Computed values

1. Rh4Zn2TlSn [P4/mmm]: DFT (r2SCAN) volume 15.2 Å³ per atom
2. matlockite-type BaIF [P4/nmm]: DFT (r2SCAN) static dielectric constant 9.2; vs measured: static permittivity 8.8
3. CdSb2O4 [C2/m]: r²SCAN+rVV10, averaged at 300 K mean hole mass 1.21 mₑ
4. Nb8C7 [Fm-3m]: DFT (r2SCAN) density 7.72 g/cm³, energy above competing phases 45 meV/atom, cohesive energy 7.62 eV/atom, states at Fermi level 0.39 per eV per atom
5. CaNiF6 [R-3]: r²SCAN+U density 4.02 g/cm³, energy above competing phases 14 meV/atom
6. Th3P4-type Th3Sb4: hybrid DFT (HSE06) computed least direct gap 0.60 eV, density 9.43 g/cm³, energy above competing phases -100 meV/atom
7. CaZnPH [P3m1]: DFT (r2SCAN) magnetic moment 0.00 μB per atom
8. NaAlP2O7 [P21/c]: DFT (r2SCAN) electronic permittivity 2.45
9. Dy2Tl5In [I4/mmm]: PBEsol, at 300 K with vibrations volume at 300 K with vibrations by PBEsol 25.59 Å³ per atom
10. Ag3I5 [C2]: r²SCAN+rVV10 volume 35.3 Å³ per atom
11. MoRe3Al2B4 [Amm2]: hybrid DFT (HSE06) magnetic moment 0.00 μB per atom
12. NaCl-type InP: anisotropic Eliashberg theory in PBEsol superconducting temperature by anisotropic Eliashberg theory 9.6 K
13. LuInSn2 [P4/mmm]: r²SCAN+rVV10 computed band gap 0.00 eV
14. Lu2(CN2)Cl4 [C2/m]: r²SCAN+D4 density 4.36 g/cm³
15. C15 TiFe2: DFT (r2SCAN) largest atomic moment 2.49 μB, magnetisation 0.99 T, size of the spin polarisation at Fermi level 6 %; vs measured: TiFe2 (P63/mmc): ordered moment 1.4 μB (for Fe, the largest, on the 6h site, at 4 K)
16. MgCN2 [R-3m]: DFT (r2SCAN) density 2.46 g/cm³, energy above competing phases -317 meV/atom, cohesive energy 5.48 eV/atom
17. K3NbS4 [R3m]: DFT (r2SCAN) volume 29.3 Å³ per atom
18. HoPd2Si2 [I4/mmm]: DFT (r2SCAN) formation energy -0.97 eV per atom
19. o-SiP: an optimally tuned hybrid computed band gap 1.98 eV; vs measured: band gap 1.71 eV
20. ScB3O6 [Ibam]: r²SCAN+rVV10 lowest optical vibration 116 cm⁻¹, highest vibration at Γ, with the longitudinal shift 1565 cm⁻¹, total width of the hyperbolic ranges 825 cm⁻¹, lowest polar vibration 193 cm⁻¹
21. Mo2B2TeSe5 [P3m1]: r²SCAN+D4 density-of-states mass of the electrons 1.62 mₑ, electrons' least distance to the next band, among the states near their edge 0.16 eV, electron mass in the lightest direction 0.52 mₑ, electrons' distance to the next band at their edge 0.16 eV, density-of-states mass of the holes 1.34 mₑ, holes' least distance to the next band, among the states near their edge 0.00 eV
22. Pt2H [P-4m2]: r²SCAN with spin-orbit coupling mean spin splitting at the Fermi level in r2SCAN 86 meV
23. NbOCl2 [C2]: r²SCAN+rVV10 lowest optical vibration 101 cm⁻¹, highest vibration at Γ, with the longitudinal shift 883 cm⁻¹
24. NiPtCuAl [Pmmm]: DFT (r2SCAN) magnetic moment 0.00 μB per atom